Simulation summary

| Crystal | Symmetry | System | Method | Remark | Result | expt. |
|---|---|---|---|---|---|---|
| AsCuNa2 | Cmcm | -2% uniaxial deformation along [001] | HSE06 hybrid DFT | - | lowest optical phonon at the zone centre (negative if imaginary) 90.48 cm⁻¹ | - |
| GeIn2S2Te2 | R3m | with the lattice vectors of SnIn2S2Te2 | HSE06 hybrid DFT | - | calculated band gap 0.0 eV | - |
| Ba2BiI | R-3m | - | DFT (PBEsol) | - | elastic constant C13 15.67 GPa; elastic constant C33 25.34 GPa; elastic constant C44 15.97 GPa; Poisson's ratio (Hill average) 0.263; longitudinal speed of sound in a polycrystal 2.577 km/s; transverse speed of sound in a polycrystal 1.462 km/s | - |
| Al4CoCuIr2 | C222 | - | TPSS | doubtful: it includes the strain energy of another functional's geometry | formation energy -0.6 eV/atom | - |
| AsF4Rb | C2 | - | DFT (PBEsol) | - | lattice constant b 4.725 Å; lattice constant c 6.474 Å; density 3.459 g/cm³; mean distance to the nearest neighbour 2.013 Å; mean distance from Rb to its 8 nearest neighbours 2.965 Å | - |
| BaCsP | P4/nmm | - | DFT (PBEsol) | - | mean electron effective mass 0.28 m_e | - |
| ZnLa3O | Pm-3m | - | SCAN | - | calculated band gap 0.0 eV | - |
| Zn2SeS | P-4m2 | - | r2SCAN meta-GGA | - | energy of mixing from ZnS and ZnSe in the F-43m structure 10.47 meV/atom | - |
| Nb3S5Se | R3 | - | r²SCAN+D3(BJ) | - | density of states within about 0.2 eV of the Fermi level 0.603 states/eV per atom | - |
| GeLuNO2 | Imma | - | DD-r²SCANH | - | calculated smallest direct gap 3.475 eV | - |
| SrMg2O3 | Immm | - | r2SCAN meta-GGA | - | volume 12 Å³/atom | - |
| ordered GaP0.6Sb0.4 | R3m | +3% equibiaxial strain in (11-20), other strain components zero | PET-OMat-S (machine-learned potential) | without LO-TO splitting | highest zone-center phonon frequency 322 cm-1 | - |
| NbSe4Zr | I-4m2 | -1.5% axial strain along [001] at fixed cross-section | r2SCAN meta-GGA | - | energy relative to the unstrained cell 1.023 meV/atom; uniaxial stress, positive in tension -1.021 GPa | - |
| NNb | Pm-3m | - | DFT-LDA | - | volume 12 Å³/atom | NNb (Fm-3m): volume = 10.50 Å³/atom (diffraction) |
| Hf6C2O | P-31m | - | MACE-MPA-0 (machine-learned potential) | - | formation energy -1.1 eV/atom | - |
| SrZnC2O6 | R-3 | +1.5% biaxial strain in the (10-10) plane | DFT (PBEsol) | without LO-TO splitting | highest zone-center phonon frequency 1400 cm-1 | - |
| As2CuO2Y2Zn | P-4m2 | +2.4% equibiaxial strain in (110), other strain components zero | HSE06 hybrid DFT | - | density of states within about 0.2 eV of the Fermi level 0.150 states/eV per atom; energy relative to the unstrained cell 10.95 meV/atom; mean in-plane stress, positive in tension 4.022 GPa | - |
| CoCrF6 | R-3 | with the lattice vectors of CoWF6 | HSE06 hybrid DFT | - | largest spin moment on one atom 2.760 μB | - |
| As4Co2La2NiPt | C222 | - | HSE06 hybrid DFT | doubtful: the cell and its end members may not have kept one structure | energy of mixing from LaCoNiAs2 and LaCoPtAs2 in the I-4m2 structure -6.058 meV/atom | - |
| AuCsSeTeZn | C2/m | - | BEEF-vdW | - | hole mass (harmonic mean over directions) 0.766 m_e; energy of mixing from CsAuZnSe2 and CsAuZnTe2 in the Cmme structure 5.470 meV/atom | - |
| Be2MgS5Zn2 | R3m | - | r2SCAN meta-GGA | - | mean electron effective mass 0.43 m_e | - |
| Nb2Ta | Cmcm | - | SG4 | - | density of states within about 0.2 eV of the Fermi level 1.458 states/eV per atom | - |
| C6Nb5W | P-6m2 | - | DFT (PBEsol) | - | formation energy -0.2 eV/atom | - |
| IrNiTa | Imm2 | - | SevenNet-0 (machine-learned potential) | doubtful: it relaxed to a cell whose proportions differ from the given one's by over 8% | volume 14 Å³/atom | - |